Calculated properties

- Al$_3$GaMo$_4$Zr$_4$ (Amm2, No. 38), +2.4% biaxial strain in the (001) plane: r2SCAN+SOC electronic DOS in a window of about ±0.4 eV centered on the Fermi energy 0.523 states/eV per atom, average in-plane stress (tensile positive) 6.739 GPa
- La2PdSi (Amm2), on the lattice of La2CuSi: HSE06 electronic DOS in a window of about ±0.2 eV centered on the Fermi energy 0.459 states/eV per atom, average Fermi velocity 2.700 10⁵ m/s
- BeCd$_3$S$_4$ (P$\bar{4}$3m, No. 215), +1% biaxial strain in the (001) plane: PBEsol wavenumber of the lowest-lying optical phonon at the Brillouin zone centre (negative if imaginary) 53.94 cm^-1, ⟨ε$_∞$⟩ 6.148, mean long-wavelength refractive index 2.479, birefringence n$_∥$ − n$_⊥$ relative to the optic axis -0.015
- AlInP$_2$ (R3m, No. 160), +3% biaxial strain in the (11-20) plane: GW (G0W0 from HSE06) theoretical E$_g$ (direct) 1.906 eV; vs experimental value: Al0.5In0.5P (alloy, F-43m): smallest direct gap 2.69 eV (film, 5 K)